MgB2, (10-11) film, about 11 Å thick, with Sc for the outermost Mg by r²SCAN -> calculated band gap 0.00 eV
ordered LuSe0.5S0.5 [P4/mmm] by LDA -> calculated band gap 0.00 eV
Zr5In(100) surface [Cmmm], 6.6 Å thick film by HSE06 -> calculated band gap 0.00 eV
Cs2PbCl6 [P-3m1], (10-10) surface, 18.9 Å film by PBEsol -> calculated band gap 1.41 eV
SrPdSi3(100) surface [I4mm], 6.4 Å thick film by r2SCAN+SOC -> calculated band gap 0.00 eV
SnGeSeTe(010) surface [R3m], 6.3 Å thick film by LDA -> calculated band gap 0.33 eV
BiMnSe3(010) surface [P21/m], 7.3 Å thick film by PBEsol -> calculated band gap 0.00 eV
GdCoSi3(100) surface [I4mm], 8.1 Å thick film by HSE06 -> calculated band gap 0.00 eV
Sc3Pd2Zn3(10-10) surface [P-62m], 11.9 Å thick film by HISS+SOC -> calculated band gap 0.00 eV
Ba2BiNbO6(010) surface [C2/m], 9.0 Å thick film by HSE06 -> calculated band gap 1.62 eV [experiment: Ba2BiNbO6 (double perovskite, R-3): band gap = 2.8 eV (film, 300 K, UV-vis-NIR absorption)]
SrSn2Ge2, (11-20) film, ~10 Å thick, indexed on the ordered crystal's axes, outermost Sn replaced by Al by r²SCAN -> calculated band gap 0.00 eV
MgLaY, (100) film, ~8 Å thick, outermost Mg replaced by Cd by HSE12s+SOC -> calculated band gap 0.00 eV
PtAg5(110) surface [P4/mmm], 6.0 Å thick film by HSE06 -> calculated band gap 0.00 eV
perovskite GdVO3 by PBEsol (remark: not the ground state) -> calculated band gap 0.00 eV
Ca3Hg2As4 [C2/m] by vdW-DF3-opt1 -> calculated band gap 0.00 eV
Ti3Ir(010) surface [Immm], 4.4 Å thick film by LDA -> calculated band gap 0.00 eV [experiment: bulk Ti3Ir (A15, Pm-3n): band gap = 0 eV (a metal, no gap)]
MgHfZn(100) surface [P4/nmm], 8.0 Å thick film by rev-vdW-DF2 -> calculated band gap 0.00 eV
Ta6W5Ru(001) surface [Immm], 13.6 Å thick film by HSE06 -> calculated band gap 0.00 eV
SrMgZnGe2(100) surface [I-4m2], 4.4 Å thick film by PBEsol -> calculated band gap 0.00 eV
RuAl2 [Fddd] by PBEsol+DMFT -> calculated band gap 0.00 eV [experiment: band gap = 0.3 eV (polycrystal, 95% dense, Arrhenius fit of resistivity above 500 K)]
Hf3ZrS2Se6 [Pm] by HSE06+D3 -> calculated band gap 1.17 eV
W2Co2NiRh [C2] by HSE12s -> calculated band gap 0.00 eV
MgPd6Ag5 [Cmmm], (010) surface, 18.0 Å film by HSE06 -> calculated band gap 0.00 eV
B3InSb3As [Pmm2] by r²SCAN -> calculated band gap 0.00 eV
FePt2Ni(100) surface [I-4m2], 7.4 Å thick film by HSE06 -> calculated band gap 0.00 eV
Bi2S2Se [Immm], (010) surface, 11.1 Å film by HSE06 -> calculated band gap 1.57 eV
BaIr2B2(101) surface [I4/mmm], 3.7 Å thick film by PBEsol+SOC -> calculated band gap 0.00 eV
B1 YSe(001) surface, 8.5 Å thick film by PBEsol -> calculated band gap 0.00 eV [experiment: bulk YSe (Fm-3m): band gap = 0 eV (a metal, no gap)]
NiHfAs2 [P4/nmm], (100) surface, 7.6 Å film by PBEsol+DMFT -> calculated band gap 0.00 eV
BaRuIrGe2 [I-4m2], (100) surface, 8.5 Å film by HISS -> calculated band gap 0.24 eV
CaZnSbH(11-20) surface [R-3m], 10.8 Å thick film by HSE06 -> calculated band gap 1.51 eV
TiCu3Al2(10-10) surface [P63/mmc], 3.5 Å thick film by r²SCAN -> calculated band gap 0.00 eV